{"formula": "Br₂FLa", "sg": "P6₃/mmc", "xc": "HSE06+D3", "volume [Å³/atom]": 27}
{"formula": "Ru2Co3Ag", "sg": "P4/mmm", "xc": "HSE06", "remark": "doubtful: it relaxed to a cell whose proportions differ from the given one's by over 8%", "calculated energy gap [eV]": 0.0}
{"formula": "ScSn", "sg": "Cmcm", "xc": "HSE06", "calculated energy gap [eV]": 0.0}
{"formula": "Ca₂Cl₆CsIn", "sg": "R3", "xc": "LDA", "average electron effective mass [m₀]": 0.63}
{"formula": "YAlO3", "sg": "P21/m", "xc": "SCAN", "remark": "doubtful: it includes the strain energy of another functional's geometry", "ΔE_f [eV per atom]": -3.7, "lab value": "YAlO3 (perovskite, Pnma): formation enthalpy -3.7589 eV/atom (298 K)"}
{"formula": "MgLaGa2", "sg": "P4/mmm", "xc": "HSE06", "ΔE_f [eV per atom]": -0.4}
{"formula": "CuPd2Sn", "sg": "Fm-3m", "xc": "HISS+SOC", "calculated energy gap [eV]": 0.0}
{"formula": "BiCdInMg", "sg": "Pmmm", "xc": "vdW-DF-C09", "frequency of the lowest Γ-point optical mode (negative values denote imaginary frequencies) [cm-1]": 14.20}
{"formula": "GaPtSrZn₂", "sg": "Imm2", "xc": "PBEsol", "frequency of the lowest Γ-point optical mode (negative values denote imaginary frequencies) [cm-1]": 72.69, "electron-phonon interaction constant lambda": 0.538, "average distance an electron travels between collisions at 300 K [nm]": 6.317}
{"formula": "MgCdGe2As4", "sg": "I-4", "case": "at 2 GPa", "xc": "HSE06", "calculated smallest direct gap [eV]": 1.227}
{"formula": "Ir₂ScTi", "sg": "Cmmm", "xc": "r2SCAN+SOC", "remark": "doubtful: it includes the strain energy of another functional's geometry", "ΔE_f [eV per atom]": -1.0}
{"formula": "hexagonal diamond Si", "case": "-0.5% uniaxial strain along [0001]", "xc": "GFN1-xTB (tight binding)", "E_strain [meV per atom]": 0.264, "uniaxial tensile stress (negative in compression) [GPa]": -0.773}
{"formula": "BeSe", "sg": "P4₂/mnm", "case": "-1% uniaxial strain along [001]", "xc": "PET-MAD-S 1.6 (machine-learned potential)", "remark": "without LO-TO splitting", "maximum zone-center phonon frequency (no LO-TO splitting) [cm-1]": 572, "lab value": "BeSe (F-43m): highest zone-centre phonon 501 cm⁻¹ (film, Raman scattering)"}
{"formula": "Ca3AuSn2", "sg": "P4/mmm", "xc": "r2SCAN", "mean density of states in a window of roughly ±0.2 eV centred on E_F [states/eV per atom]": 0.438, "unscreened plasma energy averaged over polarisation directions [eV]": 5.482, "free-carrier plasma energy in the ab plane [eV]": 6.372, "Drude ħω_p (c-axis component) [eV]": 2.996, "ρ_0λ averaged over transport directions [10⁻¹⁶ Ω m²]": 15.08, "bulk resistivity × MFP, basal plane [10⁻¹⁶ Ω m²]": 11.62}
{"formula": "CdAg2ZrS4", "sg": "I-4", "xc": "PBEsol", "volume [Å³/atom]": 24}
{"formula": "MgZr3As", "sg": "Pm-3m", "xc": "HSE06", "Hill-averaged Poisson ratio": 0.289, "v_L (polycrystal) [km/s]": 5.617, "polycrystalline transverse sound velocity [km/s]": 3.061, "Debye temperature from elastic constants [K]": 347.2}
{"formula": "SbSnTi₂Zr₂", "sg": "I4mm", "xc": "PBEsol", "mean density of states in a window of roughly ±0.2 eV centred on E_F [states/eV per atom]": 0.832, "G_VRH [GPa]": 55.85, "E_Hill [GPa]": 145.5, "elastic constant C11 [GPa]": 160.7, "elastic constant C12 [GPa]": 108.8, "elastic constant C13 [GPa]": 88.32}
{"formula": "Ge₂Si", "sg": "P-3m1", "case": "-1.5% biaxial strain in the (0001) plane", "xc": "GFN1-xTB (tight binding)", "E_strain [meV per atom]": 5.355, "average in-plane stress (tensile positive) [GPa]": -2.505}
{"formula": "YZrP2", "sg": "P4/mmm", "xc": "r2SCAN+D3(BJ)", "mean density of states in a window of roughly ±0.2 eV centred on E_F [states/eV per atom]": 0.323, "mean Fermi speed [10⁵ m/s]": 7.545, "unscreened plasma energy averaged over polarisation directions [eV]": 5.225, "free-carrier plasma energy in the ab plane [eV]": 5.105, "Drude ħω_p (c-axis component) [eV]": 5.456, "ρ_0λ averaged over transport directions [10⁻¹⁶ Ω m²]": 14.76}
{"formula": "CuNi", "sg": "Pm-3m", "case": "on the lattice of PdCu", "xc": "r2SCAN", "average distance from each atom to its closest neighbor [Å]": 2.580, "average distance from the Ni site to its 8 nearest neighbors [Å]": 2.580}
{"formula": "LiGaS2", "sg": "I-42d", "xc": "B3LYP", "calculated energy gap [eV]": 4.5, "lab value": "LiGaS2 (Pna21): band gap 4.15 eV"}
{"formula": "MgPd₆Y", "sg": "P4/mmm", "xc": "PBEsol", "frequency of the lowest Γ-point optical mode (negative values denote imaginary frequencies) [cm-1]": 96.42, "phonon-limited basal-plane resistivity at 300 K [uOhm cm]": 16.88, "ρ_c (phonon-limited, 300 K) [uOhm cm]": 16.54, "electron-phonon interaction constant lambda": 0.315, "average distance an electron travels between collisions at 300 K [nm]": 8.914}
{"formula": "SrSnSO6", "sg": "P312", "xc": "LDA", "remark": "doubtful: it includes the strain energy of another functional's geometry", "ΔE_f [eV per atom]": -2.1}
{"formula": "Lu3TlC", "sg": "Pm-3m", "xc": "LDA", "frequency of the lowest Γ-point optical mode (negative values denote imaginary frequencies) [cm-1]": 79.76}